First-principles data

PET-MAD-S 1.6+D3(BJ) (machine-learned potential) run on tetragonal GeS2 (space group I-42d) finished: atomic volume = 23.5 Å3/atom; vs measured: volume = 22.88 Å³/atom (diffraction)
DFT (PBEsol) run on cubic Sc-Ni-Sn compound ScNiSn (space group F-43m) finished: average DOS within approximately ±0.2 eV of the Fermi level = 1.060 states/eV per atom, avg. Fermi velocity vF = 2.849 10⁵ m/s, shear modulus (VRH average) = 44.94 GPa, Young's modulus E in the Hill approximation = 118.0 GPa, elastic constant C11 = 188.2 GPa, elastic constant C12 = 64.11 GPa
DFT (PBEsol) run on tetragonal Ti-W-Ga compound TiW2Ga (space group P4/mmm) finished: E_f = -0.06 eV atom⁻¹
r2SCAN meta-GGA run on orthorhombic Sn3Si6C (space group Imm2), +2% biaxial strain in the (001) plane finished: average DOS within approximately ±0.2 eV of the Fermi level = 0.144 states/eV per atom, energy relative to the unstrained structure = 7.439 meV per atom, average in-plane stress (tensile positive) = 2.647 GPa
DFT (PBEsol) run on tetragonal NaCa2SbO (space group P4/mmm), on the lattice of NaCa2AsO finished: calculated band gap Eg = 0.33 eV
r2SCAN meta-GGA run on PMCA CZTS, -1.2% biaxial strain in the (001) plane finished: out-of-plane strain normal to (001) = 1.469 %
PET-OMAD-S (machine-learned potential) run on trigonal In3N2As (space group P3m1) finished: lowest zone-center optical phonon frequency (negative if imaginary) = 44.16 cm^-1
r2SCAN meta-GGA run on trigonal yttrium aluminum germanide YAl2Ge2 (space group P-3m1) finished: atomic volume = 20.7 Å3/atom; vs measured: volume = 20.52 Å³/atom (diffraction)